First-principles data

Formula	Symmetry	Method	Result	observed
tetragonal MgAs2	No. 98	strained cells' stresses (r²SCAN)	longitudinal elastic constant cl (input to AMSET) 70 GPa	-
orthorhombic Mn3As(1 1 0)	No. 63	r²SCAN	work function Φ 4.14 eV	-
tetragonal UCo2Ge2(1 0 5)	No. 139	r²SCAN	surface energy per unit area 1.49 J m-2	-
Sc4Mg3Zn	P4/mmm	r²SCAN	G-modulus 32 GPa; tensile modulus 80 GPa	-
Ni7Ge	Fm-3m	phonons alone in PBEsol, with the spins held in order, at 300 K	electronic mean free path ℓ (300 K, phonon scattering only) 22.9 nm; resistivity due to electron-phonon scattering at room temperature 9.25 μΩ-cm	-
Ba2ZnTeO6	Fm-3m	r²SCANh	cell volume per atom 13.4 A^3/atom	-
tetragonal InMo4O6	No. 127	r²SCAN	cell volume per atom 12.2 A^3/atom	-
rhombohedral Y6MoO12	No. 148	HSE06	calculated Eg (direct) 3.91 eV; density 5.36 g/cc; E_hull (compound itself excluded from the hull) 5 meV per atom	-
orthorhombic TlMgPO4·6H2O	No. 31	r²SCAN+rVV10	net magnetization 0.00 Bohr magnetons per atom	-
α-Sr2VO4(0 0 1)	No. 139	r²SCAN	surface energy per unit area 0.73 J m-2	-
hexagonal VB2	-	r²SCAN	lowest principal value of ρe-ph at room temperature from r2SCAN with any correction for spin-orbit interaction 6.42 μΩ-cm	-
tetragonal CuAlTe2	No. 122	Boltzmann equation in r²SCAN	coherence fraction κC/(κP + κC) at room temperature from r2SCAN BTE calculations 1.00 %; ratio of maximum to minimum directional lattice thermal conductivity at room temperature from the Boltzmann transport equation with the r2SCAN functional 1.01; worst-direction phonon thermal conductivity kph at room temperature (Boltzmann transport, r2SCAN) 9.71 W/(m K); mean ratio of phonon line width to phonon frequency at room temperature (DFT-BTE, r2SCAN) 1.10 %; orientation-averaged phonon thermal conductivity at room temperature from r²SCAN Boltzmann transport calculations 9.80 W/(m K); mean phonon thermal conductivity κph at room temperature and 20 nm grain size calculated with the r2SCAN functional 2.1 W/(m K)	thermal conductivity = 5.6 W/(m K) (300 K, less the electrons' part)
chalcopyrite GaSb0.5As0.5	-	r²SCAN+rVV10	calculated bandgap 0.70 eV	GaSb0.5As0.5 (alloy, F-43m): band gap = 0.81 eV
MgCdTeSe	R3m	r²SCAN+rVV10	r2SCAN-BTE κl ∥ a at room temperature 7.02 W/(m K); κ_lat,b (300 K, BTE, r2SCAN) 7.02 W/(m K); lattice thermal conductivity κL in the c direction at room temperature from the phonon BTE with the r2SCAN functional 5.61 W/(m K); κ-weighted median phonon MFP (r2SCAN, BTE, 300 K) 48.5 nm; r2SCAN-BTE orientationally averaged lattice thermal conductivity at room temperature in the isotopically pure limit 6.74 W/(m K); proportion of heat-carrying phonon scattering due to four-phonon interactions in an r2SCAN BTE calculation at room temperature 24.3 %	-
monoclinic KSnO2(1 0 0)	No. 14	r²SCAN+rVV10	surface energy per unit area 0.36 J m-2	-
Li2Tl2GeTe4	Ibam	r²SCAN+rVV10	enthalpy of formation -0.52 eV/atom	-
orthorhombic ZnAlON	No. 33	r²SCAN	net magnetization 0.00 Bohr magnetons per atom	-
triclinic ordered Hf0.75Zr0.25O2	No. 1	HSE06	calculated bandgap 5.50 eV	-
orthorhombic Ru5Si3(0 4 1)	No. 55	r²SCAN	surface energy per unit area 2.18 J m-2	-
orthorhombic La2CuSi	No. 38	r²SCAN	net magnetization 0.22 Bohr magnetons per atom	-
R-Nb2O5	-	r²SCANh	ε∞ 4.44; lowest zone-centre optical mode frequency 129 cm-1; frequency of the highest optical mode at the Γ point (LO–TO splitting included) 1010 cm-1	-
trigonal Cr2UO6	No. 162	r²SCAN	density 7.29 g/cc; E_hull (compound itself excluded from the hull) -18 meV per atom; E_coh per atom 6.09 eV/atom	Cr2UO6 (phase not stated): density = 7.31 g/cm³ (calculated from X-ray cell, powder X-ray diffraction)
triclinic TeSO5	No. 2	HSE06, with r²SCAN's spin-orbit correction	calculated absorber energy bandgap (Eg) in the photodiode 4.57 eV	-
orthorhombic Sc2ZnN	No. 63	r²SCAN	spin polarization P of the electric current (P < 0 for minority spin) 0.00 %; minimum plasma frequency over all directions 1.35 eV; free-carrier plasma frequency along the direction where it is highest 4.28 eV; resistivity–MFP product 21.1 10⁻¹⁶ Ω m²; resistivity times electron mean free path along the axis where the product is smallest 10.2 10⁻¹⁶ Ω m²; resistivity scaling figure of merit ρ0 × λ (worst axis) 89.6 10⁻¹⁶ Ω m²	-